Simulation summary

H<sub>4</sub>Na<sub>2</sub>O<sub>6</sub> (C2/m, No. 12) by HSE06 => calculated E<sub>g</sub>^dir 4.50 eV, ρ<sub>calc</sub> 1.62 g/cm^3, energy above the convex hull of competing phases 225 meV atom⁻¹
Ca2CoMoO6 (R3) by r2SCAN+U => atomic volume 12 Å³/atom
ottemannite S<sub>3</sub>Sn<sub>2</sub> (Pnma, No. 62) by HSE06+D3 => calculated energy band gap 1.0 eV; vs experimental value: band gap 1.1 eV (single crystal, XPS and inverse photoemission)
NaHTe (P21/m) by DD-r2SCANH with spin-orbit coupling => calculated energy band gap 3.6 eV
AsIS (P2<sub>1</sub>/c, No. 14) by r2SCAN+rVV10 => atomic volume 29 Å³/atom
C<sub>2</sub>LuW (R-3m, No. 166) by r2SCAN => total magnetic moment per atom 0.0 Bohr magnetons per atom
H<sub>2</sub>Sr (P6<sub>3</sub>/mmc, No. 194) by AMSET in r2SCAN with spin-orbit coupling => hole mobility at 300 K (AMSET) 605 cm²/Vs, p-type PF_max (AMSET, 300 K) 18.0 μW/(cm K²), AMSET thermopower at 300 K for 10¹⁹ cm⁻³ hole doping 210 μV K⁻¹
H<sub>6</sub>RuY<sub>2</sub> (Fm-3m, No. 225) by linear response in r2SCAN => EPC constant λ calculated with r2SCAN 0.52